At the PBEsol+D3 level, ordered Ga0.5Al0.5Se0.75S0.25 (No. 156) (at 2 GPa) shows a volume of 22.3 Å³/atom.
According to r2SCAN+SOC, AgAu3 (No. 139) has a volume of 17.3 Å³/atom.
At the rVV10 level, C6H6N2O5 (P21/c) (at 2 GPa) shows a volume of 9.0 Å³/atom. Experimentally, C6H6N2O5 (P21/c) at ambient pressure has a volume of 10.14 Å³/atom (150 K, diffraction).
At the SevenNet-l3i5 (machine-learned potential) level, NbPS2Sr (No. 123) shows a volume of 23.1 Å³/atom.
At the r²SCAN level, BaCu3O4 (No. 65) (-2.25% uniaxial strain along [100]) (remark: doubtful: the cells may be in different spin or electronic states, so their differences needn't come from the stated change) shows a volume of 14.9 Å³/atom. As measured, unstrained BaCu3O4 (Cmmm) has a volume of 14.80 Å³/atom (diffraction).
At the optB88-vdW level, phenanthrene (C14H10) shows a volume of 9.1 Å³/atom. Experiment gives it a volume of 10.09 Å³/atom (diffraction).
According to rev-vdW-DF2, O4STe (No. 15) has a volume of 18.6 Å³/atom.
According to HSE, ordered Ba1.5Sr0.5GeO3 (No. 164) (+2% biaxial strain in the (10-10) plane) has a volume of 19.1 Å³/atom.
According to GGA-PBEsol, SbSe2Sn (No. 11) has a volume of 26.5 Å³/atom.
At the r2SCAN+D3(BJ) level, Xe (No. 225) (at 4 GPa) shows a volume of 42.1 Å³/atom.
At the DFT-LDA level, CB4Cl6O (R3m) shows a volume of 19.3 Å³/atom. When it is measured, the volume is 22.69 Å³/atom (292 K, diffraction).
At the PET-OMat-S (machine-learned potential) level, Co2MgZr (No. 225) (+1.5% biaxial strain in the (110) plane) shows a volume of 14.9 Å³/atom.